Formula & Space group & Case & Theory & Remark & Result & measured \\
\hline
AlZnFe$_2$ & #139 & spins alternating (110) planes & HSE12 & - & calculated band gap 0.0 eV & - \\
Al$_2$FeVMn$_2$Ti$_2$ & #115 & - & DFT-PBEsol & doubtful & density of states within about 0.2 eV of the Fermi level 0.894 states/eV per atom; spin polarisation near the Fermi level -59.34 %; largest spin moment on one atom 2.159 μB & - \\
Sn$_4$Fe & #124 & - & HSE03 & - & calculated band gap 0.0 eV & - \\
PdMn & #123 & +3% biaxial strain in the (001) plane & SevenNet-0 (machine-learned potential) & not the ground state; doubtful: it relaxed to a cell whose proportions differ from the given one's by over 8% & energy relative to the unstrained cell -0.034 meV/atom; mean in-plane stress, positive in tension 0.035 GPa & - \\
C$_7$H$_6$IN$_3$O$_4$S$_2$ & #1 & - & rVV10 & without LO-TO splitting & highest zone-center phonon 3378 cm-1 & - \\
MnLiAsO & #51 & - & DFT-r2SCAN & - & reflectance at 589 nm 46.83 %; refractive index at 589 nm 3.321; extinction coefficient at 589 nm 2.513; refractive index at 193 nm 1.351; extinction coefficient at 193 nm 1.309 & - \\
Al$_7$GaN$_2$As$_6$ & #6 & - & DFT (LDA) & - & calculated band gap 0.0 eV & - \\
Ag$_4$TeF$_2$ & #139 & - & HLE17 & - & electron effective mass 0.41 m_e & - \\
Bi$_2$RuKO$_6$ & #146 & -2.4% biaxial strain in the (0001) plane & PET-OMat-S (machine-learned potential) & - & volume 16 Å³/atom & - \\
Y2CI2 & P-3m1 & - & rev-vdW-DF2 & - & elastic constant C33 45.45 GPa; elastic constant C44 9.47 GPa; Poisson's ratio (Hill average) 0.252 & - \\
NiReBa$_2$O$_6$ & #225 & on the lattice of Ba2UNiO6 & DFT-PBEsol & - & density of states within about 0.2 eV of the Fermi level 0.765 states/eV per atom; spin polarisation near the Fermi level -9.31 %; elastic constant C11 34.65 GPa; elastic constant C12 91.94 GPa; elastic constant C44 56.18 GPa; largest spin moment on one atom 1.271 μB & unstrained NiReBa2O6 (six-layer hexagonal, P3m1): ordered moment 1.6 μB (for Ni, along c, neutron powder diffraction) \\
AsS & #36 & at 4.5 GPa & r2SCAN+D3(BJ) & - & volume 19 Å³/atom & AsS (P21/c) at ambient pressure: volume 24.96 Å³/atom (293 K, diffraction) \\
CuPd$_2$Hf & #123 & - & DFT-r2SCAN & - & volume 15 Å³/atom & - \\
Al$_3$Pt$_2$ & #194 & at 6 GPa & DFT (LDA) & - & density of states within about 0.2 eV of the Fermi level 0.398 states/eV per atom & - \\
Na$_2$H$_4$InO$_4$Cl & #129 & - & DFT-HSE06 & - & formation energy -1.4 eV/atom & - \\
Mo$_5$Ge$_3$ & #140 & - & DFT-r2SCAN & - & lattice constant a 9.847 Å; lattice constant c 4.958 Å; density 9.638 g/cm³; mean distance to the nearest neighbour 2.555 Å; shortest distance from Ge to its first shell of neighbours 2.479 Å; longest distance from Ge to its first shell of neighbours 2.820 Å & a = 9.837, c = 4.973 Å (W5Si3 type) \\
ZnBeSi$_2$As$_4$ & #5 & - & DFT-HSE06 & - & energy relative to the I-4 order -0.110 meV/atom & - \\
Ga4Al2As3Sb3 & P3m1 & - & WC & - & volume 26 Å³/atom & - \\
Cd₄Hg₂SSeTe₄ & C222 & (001) plane strained biaxially by +1%, remaining dimensions unchanged & CAM-B3LYP & - & calculated smallest direct gap 3.070 eV & - \\
IrGe & #216 & - & DFT (LDA) & - & formation energy 0.3 eV/atom & IrGe (Pnma): formation enthalpy -66.2 kJ/mol, or -0.343 eV per atom (by direct synthesis calorimetry) \\
InSc$_2$S & #166 & - & MACE-MPA-0 (machine-learned potential) & - & volume 21 Å³/atom & - \\
PtLi$_2$F$_6$ & #225 & - & DFT-r2SCAN & - & electron effective mass 1.34 m_e & - \\
MgTe & #87 & - & DFT-HSE06 & - & calculated smallest direct gap 2.419 eV & MgTe (F-43m): band gap 3.5 eV (quoted in the Experimental column of Table 1) \\
CdI2-type SiS$_2$ & #164 & - & HSE06+BSE & - & binding energy of the lowest direct exciton 0.343 eV & - \\
Pd$_2$Co$_7$ & #189 & - & PET-OMat-S (machine-learned potential) & - & volume 12 Å³/atom & - \\
Zn$_2$Ni$_4$RhCoC$_2$ & #139 & - & DFT-HSE06 & - & calculated band gap 0.0 eV & - \\
Ca2MnO4 & I4/mmm & - & TASK & not the ground state & calculated band gap 0.0 eV & - \\
Cu3BrI2 & Imm2 & - & DFT-HSE06 & doubtful: it includes the strain energy of another functional's geometry & formation energy -0.5 eV/atom & - \\
MoP$_2$ & #36 & at 3 GPa & DFT-r2SCAN & - & lattice constant a 3.143 Å; lattice constant b 11.15 Å; lattice constant c 4.972 Å; density 6.019 g/cm³; mean distance to the nearest neighbour 2.258 Å; shortest distance from Mo to its first shell of neighbours 2.471 Å & MoP2 (Cmc21): a = 3.145, b = 11.184, c = 4.984 Å (X-ray powder diffraction, on the paper's own axes) \\
ZnNi$_6$Mn & #187 & -1.2% uniaxial strain along [1-100] & DFT-PBEsol & doubtful & energy relative to the unstrained cell 1.239 meV/atom & - \\
CaLa3Ni2Si2 & P1 & - & DFT-r2SCAN & - & density of states within about 0.4 eV of the Fermi level 0.673 states/eV per atom & - \\
LiS & #194 & +4.5% biaxial strain in the (0001) plane, other dimensions held & vdW-DF3-opt1 & - & calculated smallest direct gap 1.378 eV & - \\